DFT results

RuCoGa2 in Fm-3m | DFT-HSE06 | calculated band gap 0.00 eV
Cr2Fe6Mn3Mo in #71 | PBEsol+DMFT | calculated band gap 0.00 eV
Cu4Ni2InSn in Imma | DFT-r2SCAN | calculated band gap 0.00 eV
CoIn2, (101)-oriented slab, thickness: approx. 8 Å | PBEsol+DMFT | calculated band gap 0.00 eV
Al2NiPt2Ti in #6 | DFT-PBEsol | calculated band gap 0.00 eV
Nb2Ta8Zr, (001)-oriented slab, ~7 Å thick, indexed on the ordered crystal's axes, outermost Ta replaced by V | DFT-PBEsol | calculated band gap 0.00 eV
TaTe3 in #11 | TASK | calculated band gap 0.00 eV
(0 0 1) SnZr2 surface in #139, 14.3-Å-thick slab | WC | calculated band gap 0.00 eV
(0 0 1) C3Cr2Ti2 surface in #12, 4.8-Å-thick slab | mBEEF | calculated band gap 0.00 eV
(11-20) double hexagonal close-packed FeH surface, 5.2-Å-thick slab | HISS | calculated band gap 0.00 eV
BaMg2O7Ti2 in #35 | DFT-PBEsol | calculated band gap 0.83 eV
(0 1 0) CdHg4S6Zn surface in #8, 6.1-Å-thick slab | HISS | calculated band gap 2.50 eV
CaMoO4 in I41/amd, (110) surface, 5.2 Å film | DFT-r2SCAN | calculated band gap 4.43 eV; vs measured: bulk CaMoO4 (tetragonal scheelite, I41/a): band gap = 4.5 eV (single crystal, optical absorption)
Cu4Te4Ti in #121 | DFT-r2SCAN | calculated band gap 1.08 eV
Co7Mn3 in #123 | PBEsol+DMFT (remark: not the ground state) | calculated band gap 0.00 eV
CuF6Zr in #12 | SCAN+rVV10 | calculated band gap 1.28 eV
CuHg2Mg15Rh3 in #12 | SOGGA | calculated band gap 0.00 eV
bct Sn in I4/mmm, (101) surface, 10.3 Å film | WC | calculated band gap 0.00 eV; vs measured: bulk Sn (Fd-3m): band gap = 0 eV (at an unstated temperature)
La5RuSe4 in I4/m, (100) surface, 9.5 Å film | DFT-HSE06 | calculated band gap 0.00 eV
(1 0 1) Au3Pd4Ti4 surface in #139, 9.9-Å-thick slab | r²SCAN+SOC | calculated band gap 0.00 eV
(1 1 0) Hf5Te4 surface in #87, 22.5-Å-thick slab | HSE03 | calculated band gap 0.00 eV
(10-10) Au3Pd surface in #194, 9.8-Å-thick slab | AM05 | calculated band gap 0.00 eV
AlCuGa in #129 | AM05 | calculated band gap 0.00 eV
(1 0 1) Bi2Ga2Sn surface in #139, 3.7-Å-thick slab | DFT-HSE06 | calculated band gap 0.00 eV
NbMo2Al8, (100) film, about 14 Å thick (on the ordered crystal's own axes), with Co for the outermost Al | HISS | calculated band gap 0.00 eV
(0 1 0) La2S3 surface in #12, 6.3-Å-thick slab | HISS | calculated band gap 3.53 eV; vs measured: bulk La2S3 (phase not stated): band gap = 2.8 eV
Co2YZr in #123 | HSE12s | calculated band gap 0.00 eV
(1 0 0) Ag2BaZn2 surface in #139, 7.1-Å-thick slab | DFT-HSE06 | calculated band gap 0.00 eV
(1 0 0) LiNa2PSe4 surface in #82, 7.1-Å-thick slab | DFT-HSE06 | calculated band gap 2.95 eV
Cu2P, (111)-oriented slab, approx. thickness 12 Å, Ir instead of the outermost Cu | DFT (LDA) | calculated band gap 0.00 eV
CaMgY2, (110)-oriented slab, thickness ≈ 8 Å, indices referred to the ordered cell | DFT-r2SCAN | calculated band gap 0.00 eV
(0 1 0) Li2O surface in #62, 9.3-Å-thick slab | DFT-HSE06 | calculated band gap 3.77 eV; vs measured: bulk Li2O (Fm-3m): optical gap = 6.6 eV (optical absorption)